Computed values

| compound | symmetry | experimental value | theory | enthalpy of formation [eV/atom] |
|---|---|---|---|---|
| MoAs | I41md | - | DFT (LDA) | -0.27 |
| h-WO3 | P6/mmm | WO3 (P21/c): formation enthalpy = -842.9 kJ/mol | DFT (PBEsol) | -2.16 |